Simulation summary

According to optB88-vdW, NaBrF (space group I4/mmm) has an electron effective mass of 0.68 m0.
According to PET-OMAD-S (machine-learned potential), Ta3W2C5 (space group I4/mmm) has an atomic volume of 10.7 A^3/atom.
According to rev-vdW-DF2, monoclinic indium(II) selenide has a calculated band-gap energy of 0.59 eV. In experiments on InSe (phase not stated), the band gap is 1.19 eV (single crystal, 293 K).
At the PBEsol level, 2H-SiC (space group P63mc) (-1% uniaxial strain along [0001]) (remark: without LO-TO splitting) shows a highest Γ-point phonon frequency of 841 cm⁻¹. Experimentally, unstrained SiC (3C (zinc blende), F-43m) has a highest zone-centre phonon of 797.5 cm⁻¹ (292 K, FTIR reflectance).
At the GFN1-xTB (tight binding) level, PbBi6Te10 (space group R-3m) (-1.5% biaxial strain in the (0001) plane) shows an E_strain of 1.871 meV/atom and a mean in-plane stress σ∥ (positive = tensile) of -0.663 GPa.
According to PBEsol, Mn2Fe2CoNi3 (space group P4mm) (+1.5% biaxial strain in the (001) plane) has an atomic volume of 10.6 A^3/atom.
At the PBE+U level, CdCr2B2O7 (space group Pmn21) shows a net magnetic moment μ of 0.50 μB/atom.
At the LDA level, titanium(III) phosphide (space group P63/mmc) shows a net magnetic moment μ of 0.00 μB/atom.
At the PBE level, a 2D sheet of titanium(III) oxide chloride shows an average DOS within approximately ±0.2 eV of the Fermi level of 0.501 states/eV per atom.
At the PET-OMat-S (machine-learned potential) level, Ni5AuZn6 (space group Pmmm) shows a Hill-averaged shear modulus GH of 55.78 GPa and an aggregate Young's modulus Y (VRH) of 147.9 GPa.
According to RPBE, KLaIrO4 (space group I4mm) (+1.5% biaxial strain in the (110) plane, other dimensions held) has an average DOS within approximately ±0.2 eV of the Fermi level of 0.555 states/eV per atom.
At the PET-MAD-S 1.6 (machine-learned potential) level, B4 zinc monoxide (+2% uniaxial strain along [11-20]) shows a lowest optical phonon frequency at Γ (imaginary shown as negative) of 91.61 cm⁻¹.
At the PBE level, La4MgOS6 (space group P63mc) (on the lattice of La4MnOS6) shows an average distance from each atom to its closest neighbor of 2.559 Å and an avg. NN distance at the Mg site (3 neighbors) of 2.570 Å.
At the PBE level, rock-salt hafnium(III) nitride (remark: doubtful) shows an elastic stiffness coefficient c11 of 577.9 GPa. Experimentally, it has a C11 of 679 GPa (rock salt).
At the PBEsol level, Ba2TiRuO6 (space group P4/mmm) (-0.5% biaxial strain in the (001) plane) (remark: doubtful) shows a highest spin magnetic moment among all atomic sites of 0.329 μ_B.
According to rigid-ion Morse (force field), 2H-copper aluminum dioxide (-3.6% biaxial strain in the (0001) plane, other dimensions held) (remark: without LO-TO splitting) has a highest Γ-point phonon frequency of 1036 cm⁻¹. Measurements on unstrained CuAlO2 (rhombohedral delafossite, R-3m) find a highest zone-centre phonon of 767.2 cm⁻¹ (Raman spectroscopy).
According to RPBE, Li6SiWS8 (space group P-42m) has an average DOS within approximately ±0.4 eV of the Fermi level of 0.535 states/eV per atom.
According to PBEsol, SnWO5 (space group Pmn21) (-3.6% uniaxial strain along [001]) has a d_max from O to its first coordination shell of 2.053 Å and an average transverse strain of 1.012 %.
At the PBEsol level, ZrTi2N3 (space group P-3m1) (P3m1 order with 17% unlike pairs) shows an atomic volume of 10.1 A^3/atom.
According to r2SCAN+D3(BJ), NbWSe3Te (space group P3m1) has a formation energy per atom of -0.66 eV/atom.
According to TPSS, VPtS4 (space group P2/m) (at 6 GPa) has an atomic volume of 16.7 A^3/atom.
According to LDA, NbMo3S4Se4 (space group P3m1) (+4.5% biaxial strain in the (0001) plane) has an average DOS within approximately ±0.4 eV of the Fermi level of 0.251 states/eV per atom.
According to r2SCAN, Ag2CuAl (space group P3m1) (at 5 GPa) (remark: doubtful) has a mean Fermi speed of 9.877 10⁵ m/s.
At the PBE level, TiPtSi2 (space group Pmn21) (-1.5% biaxial strain in the (001) plane) shows a d_max from Ti to its first coordination shell of 2.755 Å and an ε⊥ (normal to the (001) plane) of 1.531 %.
At the optB88-vdW level, ordered W0.25Mo0.75Se2 (space group Pmm2) (-1.5% biaxial strain in the (010) plane) shows an atomic volume of 20.9 A^3/atom.
According to PBEsol, La2ZrTiO7 (space group Cmc21) has a d_max from Ti to its first coordination shell of 2.223 Å.
At the PBEsol level, Na2FCl (space group R-3m) shows a unit-cell edge length a of 3.621 Å, a c of 17.90 Å, a mass density of 2.461 g cm⁻³ and an average distance from each atom to its closest neighbor of 2.508 Å.
At the PBE level, rock-salt YN (space group Fm-3m) shows a VRH Poisson's ratio of 0.197, a polycrystalline longitudinal sound velocity of 7.436 km/s, an aggregate shear-wave velocity VS of 4.567 km/s and an elastic Debye temperature θD of 612.0 K.
At the SCAN level, ordered In0.5Ga0.5AlO3 (space group R3) shows a calculated band-gap energy of 3.60 eV.
At the PBEsol+D3 level, pyrite-type SnO2 (space group Pa-3) (at 6 GPa) shows a calculated band-gap energy of 0.71 eV. As measured, SnO2 (P42/mnm) at ambient pressure has a band gap of 3.47 eV (298 K).
According to AM05, Cs2AuGaCl6 (space group Fm-3m) (remark: doubtful: it includes the strain energy of another functional's geometry) has a formation energy per atom of -1.19 eV/atom.
According to PBE, ordered Mg0.5Zn0.5SiN2 (space group Pc) (+1.8% shear strain between [010] and [001]) has an E_strain of 1.203 meV/atom and a shearing stress (τ) of 2.004 GPa.